Formula; Symmetry; Case; expt.; Theory; Result
rhombohedral Sc4C3; #166; -; -; GGA-PBEsol; "ρ 3.270 g cm⁻³; mean distance to the closest neighbouring atom 2.178 Å; lattice parameter a 3.730 Å; c-axis lattice parameter 27.29 Å; average of the 4 shortest interatomic distances from the Sc site 2.285 Å"
cubic Laves phase CaNi2; -; -; a = 7.241 Å (297 K, powder XRD); GGA-PBEsol; "ρ 5.927 g cm⁻³; mean distance to the closest neighbouring atom 2.642 Å; lattice parameter a 7.067 Å; average of the 6 shortest interatomic distances from the Ni site 2.499 Å"
Mo2CGe; P-6m2; -; -; GGA-PBEsol; "ρ 9.043 g cm⁻³; mean distance to the closest neighbouring atom 2.296 Å; lattice parameter a 2.979 Å; c-axis lattice parameter 6.608 Å; average of the 6 shortest interatomic distances from the Ge site 2.589 Å"
WMoC; I-4m2; -; -; GGA-PBEsol; "ρ 13.32 g cm⁻³; mean distance to the closest neighbouring atom 2.068 Å; lattice parameter a 4.270 Å; c-axis lattice parameter 7.984 Å; average of the 3 shortest interatomic distances from the W site 2.108 Å"
trigonal RuMo; #164; -; -; GGA-PBEsol; "ρ 11.34 g cm⁻³; mean distance to the closest neighbouring atom 2.656 Å; lattice parameter a 2.736 Å; c-axis lattice parameter 8.900 Å; average of the 12 shortest interatomic distances from the Mo site 2.762 Å"
InGaAsP3; P3m1; -; -; r2SCAN meta-GGA; "ρ 4.287 g cm⁻³; mean distance to the closest neighbouring atom 2.412 Å; lattice parameter a 4.212 Å; c-axis lattice parameter 8.886 Å; average of the 4 shortest interatomic distances from the As site 2.411 Å"
C40 vanadium disilicide; -; -; density 4.71 g/cm³ (C40, calculated from X-ray cell), a = 4.562 Å (hexagonal); GGA-PBEsol; "ρ 4.760 g cm⁻³; mean distance to the closest neighbouring atom 2.472 Å; lattice parameter a 4.526 Å; c-axis lattice parameter 6.319 Å; average of the 10 shortest interatomic distances from the V site 2.562 Å"
tetragonal Cd2MgS3; #119; -; -; GGA-PBEsol; "ρ 3.981 g cm⁻³; mean distance to the closest neighbouring atom 2.486 Å; lattice parameter a 4.091 Å; c-axis lattice parameter 17.21 Å; average of the 4 shortest interatomic distances from the Mg site 2.449 Å"
wurtzite GaP; P63mc; -; "GaP (P63mc): a = 3.839, c = 6.34 Å (nanostructure, powder X-ray diffraction); GaP (zinc blende, F-43m): density 4.138 g/cm³"; GGA-PBEsol; "ρ 4.163 g cm⁻³; mean distance to the closest neighbouring atom 2.351 Å; lattice parameter a 3.832 Å; c-axis lattice parameter 6.317 Å; average of the 4 shortest interatomic distances from the P site 2.354 Å"
ZB gallium(III) arsenide; -; ε_[110] = -1%, uniaxial; unstrained GaAs (F-43m): density 5.32 g/cm³ (semi-insulating); GGA-PBEsol; "ρ 5.319 g cm⁻³; mean distance to the closest neighbouring atom 2.444 Å; minimum first-shell coordination distance d_min of As 2.444 Å; maximum distance from As to its first-shell neighbors 2.451 Å; mean transverse strain ε_trans 0.207 %"
half-Heusler ScPdSb; #216; -; -; GGA-PBEsol; "ρ 7.276 g cm⁻³; mean distance to the closest neighbouring atom 2.725 Å; lattice parameter a 6.294 Å; average of the 8 shortest interatomic distances from the Pd site 2.725 Å"
zincblende boron phosphide; -; under biaxial strain of +1.2% in the (001) plane; unstrained BP (sphalerite, F-43m): density 2.97 g/cm³ (theoretical (X-ray) density); GGA-PBEsol; "ρ 2.946 g cm⁻³; mean distance to the closest neighbouring atom 1.970 Å; minimum first-shell coordination distance d_min of B 1.970 Å; maximum distance from B to its first-shell neighbors 1.970 Å; strain along the (001) plane normal -0.568 %"
WMoGeSi; Pmm2; -; -; r2SCAN meta-GGA; "ρ 10.30 g cm⁻³; mean distance to the closest neighbouring atom 2.528 Å; lattice parameter a 3.171 Å; b-axis lattice constant 3.514 Å; c-axis lattice parameter 5.505 Å; average of the 6 shortest interatomic distances from the Ge site 2.560 Å"
rhombohedral CdGeN2 (cadmium germanium nitride); #166; -; -; GGA-PBEsol; "ρ 8.069 g cm⁻³; mean distance to the closest neighbouring atom 2.146 Å; lattice parameter a 3.037 Å; c-axis lattice parameter 16.46 Å; average of the 6 shortest interatomic distances from the Cd site 2.428 Å"
cubic KTaSe3; #221; -; -; r2SCAN meta-GGA; "ρ 5.774 g cm⁻³; mean distance to the closest neighbouring atom 2.753 Å; lattice parameter a 5.084 Å; average of the 2 shortest interatomic distances from the Se site 2.542 Å"
Sr2CaNSb; P4/mmm; -; -; GGA-PBEsol; "ρ 4.555 g cm⁻³; mean distance to the closest neighbouring atom 2.703 Å; lattice parameter a 5.142 Å; c-axis lattice parameter 4.841 Å; mean Ca–neighbor distance (2 nearest neighbors) 2.421 Å; mean Sr–neighbor distance (2 nearest neighbors) 2.571 Å"
trigonal Ru2CuNi; #156; -; -; GGA-PBEsol; "ρ 10.89 g cm⁻³; mean distance to the closest neighbouring atom 2.516 Å; lattice parameter a 2.641 Å; c-axis lattice parameter 8.190 Å; average of the 12 shortest interatomic distances from the Cu site 2.602 Å"
CsCl-type LiAg; Pm-3m; -; density 5.99 g/cm³ (CsCl type), a = 3.168 Å (CsCl type); GGA-PBEsol; "ρ 6.340 g cm⁻³; mean distance to the closest neighbouring atom 2.693 Å; lattice parameter a 3.110 Å; average of the 8 shortest interatomic distances from the Li site 2.693 Å"
ScInYN3; P3m1; -; -; GGA-PBEsol; "ρ 6.372 g cm⁻³; mean distance to the closest neighbouring atom 2.304 Å; lattice parameter a 3.319 Å; c-axis lattice parameter 7.942 Å; average of the 6 shortest interatomic distances from the Y site 2.369 Å"
cubic ordered Ta0.5Nb0.5; #221; -; -; GGA-PBEsol; "ρ 12.91 g cm⁻³; mean distance to the closest neighbouring atom 2.839 Å; lattice parameter a 3.278 Å; average of the 8 shortest interatomic distances from the Nb site 2.839 Å"
BiScAl2N4; R-3m; -; -; GGA-PBEsol; "ρ 6.887 g cm⁻³; mean distance to the closest neighbouring atom 2.161 Å; lattice parameter a 3.115 Å; c-axis lattice parameter 31.33 Å; average of the 6 shortest interatomic distances from the Bi site 2.511 Å"
D022 NbAl3; I4/mmm; -; "a = 3.844, c = 8.605 Å (D022); NbAl3 (DO22, I4/mmm): density 4.5 g/cm³ (approximate)"; GGA-PBEsol; "ρ 4.609 g cm⁻³; mean distance to the closest neighbouring atom 2.704 Å; lattice parameter a 3.824 Å; c-axis lattice parameter 8.569 Å; average of the 12 shortest interatomic distances from the Nb site 2.815 Å"
tetragonal LaSBr (lanthanum sulfide bromide); #129; -; LaSBr (CeSI type, orthorhombic, Pbca): density 4.72 g/cm³ (X-ray density); GGA-PBEsol; "ρ 5.566 g cm⁻³; mean distance to the closest neighbouring atom 2.890 Å; lattice parameter a 4.403 Å; c-axis lattice parameter 7.723 Å; average of the 12 shortest interatomic distances from the Br site 3.245 Å"
cubic ScZnSb; #216; -; -; GGA-PBEsol; "ρ 5.919 g cm⁻³; mean distance to the closest neighbouring atom 2.765 Å; lattice parameter a 6.386 Å; average of the 8 shortest interatomic distances from the Zn site 2.765 Å"